Experimentally, SrS2 (C2/c) has a band gap of 2.47 eV (nanostructure, diffuse reflectance).
Q: What does PBEsol give for Br substituting for S in SrS2 (I4/mcm) (1 in 16) (remark: doubtful)?
A: The calculated maximum bandgap in the neighbourhood of the Fermi energy is 0.480 eV.

Q: What does PBE give for the P_Te defect in monoclinic Cd4SSe2Te (Pm, no. 6) (substituted fraction x = 1/4)?
A: The calculated maximum bandgap in the neighbourhood of the Fermi energy is 0.457 eV and the calculated energy gap between occupied and unoccupied states is 0.000 eV.

Q: What does PBE+D3(BJ) give for the Pb_Ga defect in trigonal InGaAlN3 (P3m1, no. 156) (substituted fraction x = 1/4)?
A: The calculated maximum bandgap in the neighbourhood of the Fermi energy is 0.209 eV and the calculated energy gap between occupied and unoccupied states is 0.000 eV.

Task: estimate the PBE0@PBE result for trigonal LiPdO6Cl (P312, no. 149).
Answer: calculated maximum bandgap in the neighbourhood of the Fermi energy 3.732 eV and calculated energy gap between occupied and unoccupied states 3.732 eV